Simulation summary

[HSE06] Ag3Al5 (010) in Cm, 4.4 Å film: computed band gap = 0.00 eV
[HSE06] CaPdP in Pmc2_1: arithmetic mean of the Voigt and Reuss shear moduli = 46.78 GPa, E_Hill = 119.2 GPa, Poisson's ratio from the Hill-averaged bulk and shear moduli = 0.274, longitudinal sound velocity v_l (polycrystalline) = 5.505 km/s, S-wave velocity of the polycrystalline material = 3.071 km/s, Θ_D (elastic) = 376.3 K
[r2SCAN] Ti2Pt2InBi (110) in I-42d, 8.8 Å film: average nearest-neighbor distance ⟨d_NN⟩ = 2.604 angstrom, slab thickness d between the centres of the outermost atoms = 7.399 angstrom, min. internuclear distance = 2.492 angstrom
[TASK] Pb4Sn3Te7 in P-1: computed largest energy gap near the Fermi level = 0.806 eV, computed occupied-unoccupied gap = 0.806 eV
[HSE06] KCdAs (100) in P4/nmm, 6.8 Å film: γ_surf = 0.44 J/m2
[HSE03+SOC] Zr2Ni4GaSb in P-3m1: computed band gap = 0.00 eV
[HSE06] ScRu4Sn3 (100) in I4/mmm, 9.0 Å film (remark: doubtful): electron work function = 4.52 eV
[r2SCAN+SOC] HfPt6Ag in P4/mmm, neutral Ag-on-Hf antisite defect, 32-atom cell: DOS near E_F (about ±0.4 eV) = 0.812 states/eV per atom
[HSE06] Tl2SeI4 in I4/mmm, (101) surface, 11.7 Å film: IP = 5.85 eV
[HSE06] wurtzite-stannite Cu2CdGeS4 in Pmn21, Ga substituting for Ge, 1 in 4: computed largest energy gap near the Fermi level = 1.680 eV, computed occupied-unoccupied gap = 0.000 eV; vs lab value: undoped Cu2CdGeS4 (Pmn21): band gap 2.04 eV (powder, external quantum efficiency edge)
[LDA] Ag2CdGeSe2Te2 in C2, Ag-site Mg, 1 in 8: computed occupied-unoccupied gap = 0.000 eV
[PBEsol] cesium iodate in Pmn2_1: average volume per atom = 19.5 Å³ per atom; vs lab value: CsIO3 (R3m): volume 20.37 Å³/atom (296 K, diffraction)
[HSE06] tysonite lanthanum fluoride in P-3c1, F-site Cl (next to 6 F and 3 La), 1 in 54: computed largest energy gap near the Fermi level = 8.607 eV, computed occupied-unoccupied gap = 8.607 eV; vs lab value: undoped LaF3 (P-3c1): band gap 9.7 eV
[HSE06] LiMgH3 in R-3, (11-20) surface, 5.0 Å film: γ_surf = 0.55 J/m2
[HSE03] TaMnPt2 in I4/mmm, (100) surface, 3.9 Å film: spin polarization around the Fermi energy = 1.88 %, largest local magnetic moment (spin contribution) = 4.553 μ_B
[LDA] tellurium trioxide in P6_322, Te-site Ta, 1 in 12 (remark: doubtful): total spin magnetic moment of the cell = 0.004 μ_B, largest local magnetic moment (spin contribution) = 0.000 μ_B